[PBEsol] FeB-type NiY, biaxially strained by -1.6% in the (001) plane: density of states within about 0.2 eV of the Fermi energy = 0.741 states/eV per atom, elastic strain energy = 3.502 meV/atom, average in-plane stress (tensile positive) = -1.709 GPa
[PBE] tungsten molybdenum nitride WMo3N4 (Imm2, orthorhombic): density of states within about 0.2 eV of the Fermi energy = 0.522 states/eV per atom
[PBE+D3(BJ)] copper gallium oxide CuGaO2 (P4mm, tetragonal): density of states within about 0.2 eV of the Fermi energy = 0.366 states/eV per atom, mean Fermi velocity ⟨v_F⟩ = 5.072 10⁵ m/s
[SCAN] gray tin (Sn), -0.8% uniaxial deformation along [001]: density of states within about 0.2 eV of the Fermi energy = 0.098 states/eV per atom
[LDA] ZrHfBr3Cl3 (P31m, trigonal), at a pressure of 1.5 GPa (remark: doubtful: the average over energy may be far from the value at the Fermi level itself, and can even change the other way): density of states within about 0.2 eV of the Fermi energy = 0.345 states/eV per atom
[PBEsol] TiSi (Cmmm): density of states within about 0.2 eV of the Fermi energy = 0.566 states/eV per atom, mean Fermi velocity ⟨v_F⟩ = 4.451 10⁵ m/s, isotropic shear modulus μ (Hill approximation) = 58.15 GPa, VRH Young's modulus = 153.7 GPa, polycrystalline Poisson's ratio ν (Hill average) = 0.322, polycrystalline longitudinal elastic wave velocity v_l = 7.034 km s⁻¹ [expt.: TiSi (Pnma): Young's modulus = 255 GPa (polycrystal, nanoindentation at 50 mN)]
[r2SCAN] PdAuAgCd intermetallic (R-3m, rhombohedral), at a pressure of 5 GPa: density of states within about 0.2 eV of the Fermi energy = 0.317 states/eV per atom
[PBE] titanium palladium silicide TiPdSi2 (P2_1/m, monoclinic): density of states within about 0.2 eV of the Fermi energy = 0.329 states/eV per atom
[r2SCAN] tungsten molybdenum telluride WMoTe4, two-dimensional crystal: density of states within about 0.2 eV of the Fermi energy = 0.136 states/eV per atom
[r2SCAN] Pd5IrGeSi2 (Amm2), +3% biaxial strain in the (010) plane, other dimensions held: density of states within about 0.2 eV of the Fermi energy = 0.344 states/eV per atom, elastic strain energy = 24.34 meV/atom, average in-plane stress (tensile positive) = 8.440 GPa
[r2SCAN] HfRhGe (P-62m): density of states within about 0.2 eV of the Fermi energy = 0.572 states/eV per atom
[LDA] YHF (F-43m, cubic): density of states within about 0.2 eV of the Fermi energy = 0.398 states/eV per atom, mean Fermi velocity ⟨v_F⟩ = 4.513 10⁵ m/s
[rSCAN] CdHgSTe (R3m, rhombohedral), keeping the HgZnSTe lattice: density of states within about 0.2 eV of the Fermi energy = 0.020 states/eV per atom
[AM05] TaSbS5 (I4mm, tetragonal): density of states within about 0.2 eV of the Fermi energy = 0.447 states/eV per atom
[PBEsol] Ag2Cu2Al (R3m), +0.8% biaxial strain in the (0001) plane: density of states within about 0.2 eV of the Fermi energy = 0.303 states/eV per atom, elastic strain energy = 1.111 meV/atom, average in-plane stress (tensile positive) = 1.678 GPa
[PBE] niobium ruthenium nickel silicide NbRuNiSi2 (I-4m2, tetragonal), keeping the ZrRuNiSi2 lattice: density of states within about 0.2 eV of the Fermi energy = 0.595 states/eV per atom, unscreened plasma energy averaged over polarisation directions = 3.780 eV, ħω_p,ab = 3.271 eV, Drude ħω_p (c-axis component) = 4.635 eV, bulk resistivity × MFP, directional mean = 13.09 10⁻¹⁶ Ω m², basal-plane resistivity scaling figure of merit (ρ_0λ) = 17.64 10⁻¹⁶ Ω m²
[RPBE] potassium tantalum chloride K2TaCl6 (Fm-3m, cubic), at a pressure of 1 GPa: density of states within about 0.2 eV of the Fermi energy = 0.760 states/eV per atom
[vdW-DF-C09] LuLaTe6 (Amm2), +2.4% uniaxial strain along [100], other dimensions held: density of states within about 0.2 eV of the Fermi energy = 0.280 states/eV per atom
[PBE] Ni3Cu3Sn2 intermetallic (Amm2, orthorhombic), biaxially strained by -1.5% in the (001) plane: density of states within about 0.2 eV of the Fermi energy = 0.544 states/eV per atom, elastic strain energy = 4.178 meV/atom, average in-plane stress (tensile positive) = -3.074 GPa
[PBE] MoN (I4/mmm) (remark: doubtful: the k-mesh, or the interpolation on it, may be too coarse): density of states within about 0.2 eV of the Fermi energy = 0.457 states/eV per atom
[PBE] tantalum tungsten titanium nitride TaWTiN3 (Cm, monoclinic), -0.5% uniaxial deformation along [010] (remark: doubtful): density of states within about 0.2 eV of the Fermi energy = 0.090 states/eV per atom
[PBEsol] TaNbC2 (P4/mmm): density of states within about 0.2 eV of the Fermi energy = 0.335 states/eV per atom, mean Fermi velocity ⟨v_F⟩ = 8.674 10⁵ m/s, isotropic shear modulus μ (Hill approximation) = 242.7 GPa, VRH Young's modulus = 586.1 GPa, elastic stiffness c11 = 638.2 GPa, elastic stiffness c12 = 249.8 GPa
[r2SCAN] MnSe (P63/mmc), at 8 GPa (remark: not the ground state): density of states within about 0.2 eV of the Fermi energy = 0.266 states/eV per atom, mean Fermi velocity ⟨v_F⟩ = 3.574 10⁵ m/s, spin polarisation in the vicinity of the Fermi level = 0.37 %, largest on-site spin moment = 4.417 Bohr magnetons
[LAK] tantalum niobium nitride Ta2Nb3N5 (R-3m, rhombohedral): density of states within about 0.2 eV of the Fermi energy = 0.450 states/eV per atom
[PBEsol] barium cadmium antimonide BaCd2Sb2 (Cmc2_1, orthorhombic), keeping the BaCa2Sb2 lattice (remark: doubtful): density of states within about 0.2 eV of the Fermi energy = 0.119 states/eV per atom
[vdW-DF-cx] V2Pd2GeSi3 (Pm, monoclinic) (remark: doubtful): density of states within about 0.2 eV of the Fermi energy = 0.334 states/eV per atom
[LDA] Co2Pt2PdNi intermetallic (C2/m, monoclinic), at a pressure of 1.5 GPa: density of states within about 0.2 eV of the Fermi energy = 1.153 states/eV per atom, spin polarisation in the vicinity of the Fermi level = -54.61 %, largest on-site spin moment = 1.869 Bohr magnetons
[LDA] NbMo (Imma): density of states within about 0.2 eV of the Fermi energy = 0.613 states/eV per atom, mean Fermi velocity ⟨v_F⟩ = 6.786 10⁵ m/s
[BLYP] scandium germanide ScGe (Cmcm, orthorhombic), biaxially strained by -1% in the (100) plane: density of states within about 0.2 eV of the Fermi energy = 0.516 states/eV per atom, mean Fermi velocity ⟨v_F⟩ = 4.180 10⁵ m/s
[PBE] scandium arsenide ScAs (Fm-3m, cubic), keeping the ScS lattice: density of states within about 0.2 eV of the Fermi energy = 0.134 states/eV per atom, unscreened plasma energy averaged over polarisation directions = 3.610 eV, bulk resistivity × MFP, directional mean = 30.51 10⁻¹⁶ Ω m²
[rSCAN] SiIn (P6_3mc, hexagonal): density of states within about 0.2 eV of the Fermi energy = 0.480 states/eV per atom, mean Fermi velocity ⟨v_F⟩ = 7.756 10⁵ m/s, total energy with respect to the I-4m2 structure = -2.91 meV/atom
[SCAN] zinc lead phosphide Zn2PbP2 (P-4m2, tetragonal): density of states within about 0.2 eV of the Fermi energy = 0.453 states/eV per atom